Task: estimate the r2SCAN result for Pt$_{4}$Pd$_{3}$NiSi$_{8}$ (space group Pm, No. 6) (+3% equibiaxial strain in (001), other strain components zero) (remark: doubtful).
Answer: E$_{strain}$ 30.37 meV per atom

Task: estimate the HSE06 result for a nanosheet of PbTaVS$_{6}$.
Answer: calculated VBM–CBM gap 1.1 eV

Task: estimate the PBE result for bcc iron.
Answer: density of states within about 0.2 eV of the Fermi energy 0.897 states/eV per atom, mean Fermi speed 4.185 10⁵ m/s, spin polarization near the Fermi level 48.51 % and highest spin moment of any atom 2.146 μ_B
When Fe (Im-3m) is measured, the ordered moment is 2.2 μB (for Fe, neutron scattering).

Task: estimate the PET-OMat-S (machine-learned potential) result for CaAs$_{2}$O$_{6}$ (space group P-31m, No. 162).
Answer: single-crystal elastic constant C44 42.16 GPa, Poisson's ratio (Voigt–Reuss–Hill average) 0.278, longitudinal wave speed c$_{L}$ in a polycrystal 6.702 km s⁻¹, transverse elastic wave velocity in the polycrystal 3.719 km s⁻¹ and θ$_{D}$ from elastic constants 538.8 K

Task: estimate the PW91 result for AgAl (space group R-3m) (started as CuPt type) (remark: doubtful).
Answer: mean Fermi speed 9.266 10⁵ m/s

Q: What does PBE give for Sr2AlSbO6 (space group Fm-3m) (+0.75% uniaxial strain along [110])?
A: The E$_{strain}$ is 0.478 meV per atom and the axial stress under uniaxial loading (tensile positive) is 1.924 GPa.

Q: What does PBE give for zinc-blende ZnS?
A: The ΔE relative to P3m1 is -0.89 meV per atom.

Q: What does r2SCAN+D3(BJ) give for purple gold (AuAl$_{2}$) (under uniaxial strain of -1.6% in the [001] direction)?
A: The density of states within about 0.2 eV of the Fermi energy is 0.293 states/eV per atom and the mean Fermi speed is 11.16 10⁵ m/s.

Task: estimate the r2SCAN result for Ba3ZrSn2O9 (space group P4/mmm).
Answer: electron effective mass m* 0.28 m_e

Task: estimate the r2SCAN result for CoNi$_{4}$Si$_{10}$ (space group R-3m, No. 166) (under uniaxial strain of -2.25% in the [0001] direction).
Answer: density of states within about 0.4 eV of the Fermi energy 0.195 states/eV per atom, E$_{strain}$ 6.308 meV per atom and axial stress under uniaxial loading (tensile positive) -7.069 GPa

Task: estimate the PBE result for rock-salt hafnium nitride (space group Fm-3m, No. 225) (remark: doubtful).
Answer: average distance from each atom to its closest neighbor 2.267 Å and ⟨d$_{NN}$⟩ (Hf site, 6-fold coordination) 2.267 Å

Q: What does PBEsol give for SnZn$_{2}$S$_{3}$ (space group P3m1, No. 156)?
A: The theoretical density is 4.208 g/cm^3, the average distance from each atom to its closest neighbor is 2.380 Å, the a-axis lattice constant is 3.812 Å, the unit-cell edge length c is 10.84 Å and the ⟨d$_{NN}$⟩ (Sn site, 4-fold coordination) is 2.791 Å.

Q: What does r2SCAN give for CoPt$_{2}$NiGe$_{4}$ (space group Pm, No. 6)?
A: The volume per atom is 15 Å³ per atom.

Task: estimate the PBEsol result for LaIr$_{3}$Ge$_{2}$ (space group P6/mmm, No. 191) (under uniaxial strain of -1.5% in the [1-100] direction).
Answer: density of states within about 0.2 eV of the Fermi energy 0.360 states/eV per atom, E$_{strain}$ 3.597 meV per atom and axial stress under uniaxial loading (tensile positive) -4.360 GPa

Q: What does PBEsol give for MgSnO3 (space group Pnma)?
A: The calculated E$_{g}$^dir is 2.230 eV.

Task: estimate the MACE-MPA-0+D3(BJ) (machine-learned potential) result for brucite-type H$_{2}$CdO$_{2}$ (under uniaxial strain of -0.5% in the [0001] direction).
Answer: E$_{strain}$ 0.040 meV per atom and axial stress under uniaxial loading (tensile positive) -0.265 GPa

Q: What does PBE give for CuPt-ordered InP$_{0.5}$As$_{0.5}$ (space group R3m, No. 160) (under uniaxial strain of -0.5% in the [0001] direction)?
A: The volume per atom is 28 Å³ per atom.

Q: What does r2SCAN give for ordered Zr$_{0.5}$Ti$_{0.5}$Ge (space group Pmmn, No. 59) (remark: doubtful: it includes the strain energy of another functional's geometry)?
A: The formation energy is -0.6 eV atom⁻¹.

Task: estimate the PBE+D3(BJ) result for HfZrCl8 (space group P-1) (-3.6% biaxial strain in the (100) plane, other dimensions held).
Answer: electron effective mass m* 2.92 m_e

Q: What does PBE give for Tb$_{2}$Ni$_{2}$In (space group P4/mbm, No. 127)?
A: The volume per atom is 20 Å³ per atom.

Task: estimate the LDA result for ordered In$_{0.5}$Ga$_{0.5}$S (space group P4/mmm, No. 123) (remark: doubtful).
Answer: mean Fermi speed 8.544 10⁵ m/s

Q: What does EAM (force field) give for hcp ruthenium (biaxially strained by +2.25% in the (10-10) plane)?
A: The volume per atom is 14 Å³ per atom.
Measurements on unstrained Ru (P63/mmc) find a volume of 13.55 Å³/atom (diffraction).

Task: estimate the PBEsol result for TiGeO4 (space group Cmmm) (on the lattice of SiGeO4) (remark: without LO-TO splitting).
Answer: highest phonon wavenumber at q = 0 (without LO–TO splitting) 988 1/cm

Task: estimate the PBE result for ordered W$_{0.75}$Mo$_{0.25}$Se$_{2}$ (space group Pmm2, No. 25) (under uniaxial strain of +1.2% in the [010] direction) (remark: doubtful).
Answer: electron effective mass m* 0.78 m_e

Task: estimate the PET-MAD-S 1.6+D3(BJ) (machine-learned potential) result for YSc2GaN4 (space group P2/m) (remark: without LO-TO splitting).
Answer: highest phonon wavenumber at q = 0 (without LO–TO splitting) 677 1/cm

Q: What does PBEsol+D3 give for gamma-indium monoselenide?
A: The calculated E$_{g}$^dir is 0.285 eV.
When InSe (R3m) is measured, the smallest direct gap is 1.35 eV (rhombohedral).

Task: estimate the HSE06@PBE result for La3AlO6 (space group P3m1).
Answer: calculated E$_{g}$^dir 4.080 eV

Task: estimate the HSE03 result for Ta$_{3}$VO$_{10}$ (space group Pm, No. 6) (biaxially strained by +2.4% in the (001) plane).
Answer: calculated VBM–CBM gap 2.7 eV

Task: estimate the GW (G₀W₀@PBE) result for alpha-NaFeO2-type sodium indate (space group R-3m, No. 166) (in the unit cell of CuInO$_{2}$).
Answer: calculated VBM–CBM gap 2.1 eV
When unstrained NaInO2 (R-3m) is measured, the band gap is 3.9 eV (powder).

Q: What does PBEsol give for Ca$_{3}$AsSb (space group Pm-3m, No. 221)?
A: The theoretical density is 3.314 g/cm^3, the average distance from each atom to its closest neighbor is 2.932 Å, the a-axis lattice constant is 5.415 Å and the ⟨d$_{NN}$⟩ (Sb site, 12-fold coordination) is 3.829 Å.

Q: What does PBE give for θ-tantalum nitride?
A: The volume per atom is 11 Å³ per atom.
In experiments on it, the volume is 10.78 Å³/atom (diffraction).

Q: What does PBE give for ordered Si$_{0.5}$Ge$_{0.5}$ (space group R-3m, No. 166) (biaxially strained by -0.5% in the (11-20) plane)?
A: The E$_{strain}$ is 0.632 meV per atom and the direction-averaged in-plane stress σ$_{ip}$ (positive for tension) is -0.875 GPa.